- zinc-blende ZnS in F-43m, +1% biaxial strain in the (001) plane: GW (G₀W₀@LDA) calculated E$_g$ 3.30 eV [experiment: unstrained ZnS (zincblende, F-43m): band gap 3.8 eV (direct)]
- Al$_4$N$_3$As in Pmm2, at the lattice parameters of Ga$_4$N$_3$As: r2SCAN meta-GGA calculated E$_g$ 0.00 eV
- AlInPSb in Pmm2, +0.75% uniaxial deformation along [100]: HSE06@PBE calculated E$_g$ 0.91 eV
- zinc-blende ZnSe in F-43m, +3.6% biaxial strain in the (001) plane, other dimensions held: rev-vdW-DF2 calculated E$_g$ 0.82 eV [experiment: unstrained ZnSe (cubic, F-43m): band gap 2.8 eV]
- tetragonal sodium metaniobate in P4/mbm: HSE06@PBE calculated E$_g$ 3.58 eV [experiment: NaNbO3 (Pbcm): band gap 3.28 eV (approximate)]
- spinel cadmium aluminum oxide: DFT-LDA calculated E$_g$ 2.71 eV
- MnCrS$_4$ in Cmmm: GGA-PBEsol (remark: not the ground state) calculated E$_g$ 0.00 eV
- Ti$_2$Ta$_2$CN in Pm, at the lattice parameters of Hf$_2$Ti$_2$CN: GGA-PBE calculated E$_g$ 0.00 eV
- CoMnP in Pnma, -2.25% equibiaxial strain in (001): DFT-LDA calculated E$_g$ 0.00 eV
- 1T-hafnium(IV) selenide in P-3m1: HSE06 hybrid DFT calculated E$_g$ 0.92 eV [experiment: band gap 1.22 eV (CdI2-type layered hexagonal, single crystal, 300 K, optical absorption)]
- Ti$_2$SnPb$_3$O$_9$ in P4/mmm: HSE06 hybrid DFT calculated E$_g$ 2.90 eV
- Zr$_3$HfS$_8$ in P-42m: HSE06@PBE calculated E$_g$ 2.08 eV
- SnHfZn₂O₆ in R3, no. 146: HSE06@PBE calculated E$_g$ 4.54 eV
- NbSiCSn in Cm, at 0.5 gigapascals: revPBE calculated E$_g$ 0.00 eV
- NbTaLi$_2$O$_6$ in R-3, (0001)-plane biaxial strain: +3.6%, cell clamped out of plane: DFT-LDA calculated E$_g$ 2.60 eV
- CuNa$_2$Br$_3$ in P-3m1, at the lattice parameters of Ag$_2$CuBr$_3$: HSE06 hybrid DFT calculated E$_g$ 3.46 eV
- Na2BiSbO4 in P1: HSE06@PBE calculated E$_g$ 2.13 eV
- Al$_2$GaN$_3$ in P6$_3$mc, shear strain of +5.4% between the [1-100] and [0001] directions: GLLB-SC calculated E$_g$ 4.64 eV [experiment: Al2GaN3 (alloy, P63mc): band gap 4.87 eV (film, optical transmittance and reflectance)]
- LiNbO3-type zinc tin trioxide: B3LYP calculated E$_g$ 3.34 eV [experiment: band gap 3.4 eV]
- LiNaO in I4/mmm: PBE0@PBE calculated E$_g$ 3.69 eV
- TiSi$_2$O$_6$ in C222: HSE06 hybrid DFT calculated E$_g$ 5.80 eV
- Ge$_2$SiN$_4$ in I-42d, -3.6% equibiaxial strain in (001): PBE+D3(BJ) calculated E$_g$ 2.90 eV
- SnGeSi$_2$O$_8$ in Cmm2, (001)-plane biaxial strain: -3%, cell clamped out of plane: optB86b-vdW calculated E$_g$ 3.28 eV
- Mo$_2$Se$_3$Te in P-6m2, ordered, space group P3m1, 15% unlike pairs: PBE+D3(BJ) calculated E$_g$ 0.29 eV [experiment: Mo2Se3Te (alloy, P63/mmc): optical gap 1.42 eV (1 layer, photoluminescence peak)]